DFT results

Compound & Symmetry & Case & measured & Theory & Remark & Result \\
\hline
rhombohedral AlInO$_3$ & R3m & - & - & GGA-PBE & - & cell volume per atom 11 Å3/atom \\
Sn2TiSiO8 & Pm & - & - & rigid-ion Morse (force field) & - & cell volume per atom 11 Å3/atom \\
rhombohedral Cl$_6$GaTi & R3 & freestanding sheet, 1 layer & - & r²SCAN & - & ionization energy 5.8 eV \\
hexagonal MoRu(11$\bar{2}$0) & P$\bar{6}$m2 & 6.9 Å film & - & SevenNet-l3i5 (machine-learned potential) & - & γ$_{surf}$ 2.6 J m⁻² \\
cubic ordered Hf$_{0.25}$Zr$_{0.75}$C & Pm$\bar{3}$m & Ti at the Zr position, 1 in 12 & - & GGA-PBEsol & - & electronic density of states near the Fermi level (within about 0.4 eV) 0.155 states/eV per atom \\
hexagonal AlMg$_7$ & P$\bar{6}$m2 & - & - & GGA-PBEsol & - & a 6.247 Å; lattice parameter c 5.102 Å \\
vacancy-ordered double perovskite Cl$_6$PdRb$_2$(111) & - & 22.8 Å film & - & r²SCAN & - & ionization energy 7.0 eV \\
Nb & Im-3m & (111) surface, 4.7 Å film & - & GGA-PBE & - & electronic density of states near the Fermi level (within about 0.2 eV) 0.877 states/eV per atom \\
orthorhombic CdGeO$_4$Zn & Pmma & - & - & MACE-MPA-0 (machine-learned potential) & - & formation energy per atom -1.5 eV per atom \\
monoclinic Cd$_3$Se$_2$Te$_2$Zn(010) & Cm & 8.9 Å film & - & HSE06@PBE & - & ionization energy 6.0 eV \\
monoclinic Ge$_2$SeSnTe$_2$(010) & Cm & 6.3 Å film & - & r²SCAN & - & ionization energy 4.7 eV \\
orthorhombic AlMo & Cmmm & - & - & GGA-PBE & - & electronic density of states near the Fermi level (within about 0.2 eV) 0.583 states/eV per atom; Fermi velocity averaged over the Fermi surface 6.561 10⁵ m/s \\
trigonal AlAsGaSb(11$\bar{2}$0) & P3m1 & 4.2 Å film & - & GGA-PBE & - & EA 3.8 eV \\
trigonal Al$_2$C$_2$Hf$_3$W & P3m1 & B at the C position (next to 3 Hf and 3 W), 1 in 8 & - & PET-OMat-S (machine-learned potential) & - & substitutional energy 0.3 eV \\
6R-Se$_2$Ta & - & freestanding sheet, 1 layer & - & r²SCAN & - & electronic density of states near the Fermi level (within about 0.2 eV) 0.565 states/eV per atom \\
tetragonal Si$_2$Sn(101) & I4$_1$/amd & 12.0 Å film, hydrogen-capped & - & PBE0 & - & computed min. direct gap 1.950 eV \\
monoclinic CoPt$_2$Rh(010) & C2/m & 8.1 Å film & - & GGA-PBEsol & - & average nearest-neighbour interatomic distance 2.550 Å; film thickness measured between the outermost atomic centers 6.646 Å; shortest nearest-neighbor distance 2.424 Å \\
monoclinic Bi$_3$SbTe$_6$ & Cm & freestanding sheet, 1 layer & - & HSEsol & - & EA 4.4 eV \\
rhombohedral AgCuLi$_4$Sb$_2$ & R3m & - & - & GGA-PBE & without LO-TO splitting & ω$_{max}$(Γ) 365 cm-1 \\
Ga2PAs & P3m1 & (11-20) surface, 5.9 Å film & - & GGA-PBE & - & ionization energy 5.4 eV \\
wurtzite GaP & P6$_3$mc & - & GaP (P63mc): band gap 2.19 eV (nanostructure, film, 10 K, photoluminescence excitation) & r2SCAN+D3(BJ) & - & computed min. direct gap 1.812 eV \\
NaZnSb & P4/nmm & - & - & r²SCAN & - & computed bandgap energy 0.0 eV \\
trigonal ordered Ga$_{0.5}$Al$_{0.5}$N(11$\bar{2}$0) & P3m1 & 4.8 Å film & - & r²SCAN & - & ionization energy 5.6 eV \\
cubic CaF$_3$Rb & Pm$\bar{3}$m & - & longitudinal speed of sound 5.028 km/s (perovskite, 298 K, Hill average of measured single-crystal constants, ultrasonic pulse), transverse speed of sound 2.821 km/s (perovskite, 298 K, Hill average of measured single-crystal constants, ultrasonic pulse), Debye temperature 358.7 K (perovskite (cubic), 298 K, from elastic constants, from room-temperature elastic constants, Hill average, ultrasonic pulse) & PBE+D3 & - & polycrystalline longitudinal sound velocity 5.307 km s⁻¹; S-wave velocity of the polycrystalline material 3.009 km s⁻¹; elastic Debye temperature θ$_D$ 378.2 K \\
tetragonal Al$_3$CoTi$_2$ & P4mm & - & - & GGA-PBE & - & electronic density of states near the Fermi level (within about 0.4 eV) 0.814 states/eV per atom \\
In4Te2SeS & - & 2D sheet & - & PET-OMAD-S (machine-learned potential) & - & mean 2D Young's modulus 40.76 N/m \\
Ni2CuSn & Ama2 & (100) surface, 8.5 Å film & - & r²SCAN & - & computed bandgap energy 0.0 eV \\
B20 MnSi(001) & P2$_1$3 & 4.5 Å film & - & GGA-PBEsol & - & work function φ 4.5 eV \\
orthorhombic GeSi$_5$W$_3$ & Fmm2 & Al at the Si position (next to 3 Ge, 2 Si and 5 W), 1 in 15 & - & GGA-PBEsol & - & electronic density of states near the Fermi level (within about 0.4 eV) 0.179 states/eV per atom \\
monoclinic ordered Hf$_{0.5}$Ti$_{0.5}$O$_2$(001) & C2/m & 7.2 Å film & - & GGA-PBE & doubtful: it includes the strain energy of another functional's geometry & γ$_{surf}$ 0.7 J m⁻² \\
tetragonal AsCoLi(100) & P4/nmm & 5.6 Å film & - & GGA-PBE & - & γ$_{surf}$ 1.1 J m⁻² \\
Hf2W2N5 & C2/m & (010) surface, 8.5 Å film & - & GGA-PBEsol & - & work function φ 3.1 eV \\